formula, symmetry, case, functional, volume per atom [A^3/atom], experimental value
wurtzite CdTe, P63mc, -, r2SCAN meta-GGA, 35.3, CdTe (F-43m): volume 34.01 Å³/atom (diffraction)
ZrTi3Si2Ge2, "Pm, no. 6", -, DFT (PBEsol), 15.8, -
NaO, "Immm, no. 71", (010) in-plane biaxial strain of -2.4%, DFT (PBE), 13.2, unstrained NaO (P-62m): volume 12.40 Å³/atom (diffraction)
GaAlN2, "R-3m, no. 166", -, r2SCAN meta-GGA, 8.8, -
MgS2, P63/mmc, -, revPBE+D4, 19.9, -
Ga3AlAs3Sb, "Cm, no. 8", -1.6% [001] uniaxial strain, PET-OMat-S (machine-learned potential), 25.0, -
Mg4STe3, P-4m2, +1.5% biaxial strain in the (001) plane, PET-OMat-S (machine-learned potential), 31.5, -
TaNbW2C4, "P2/m, no. 10", -, PET-OMat-S (machine-learned potential), 10.9, -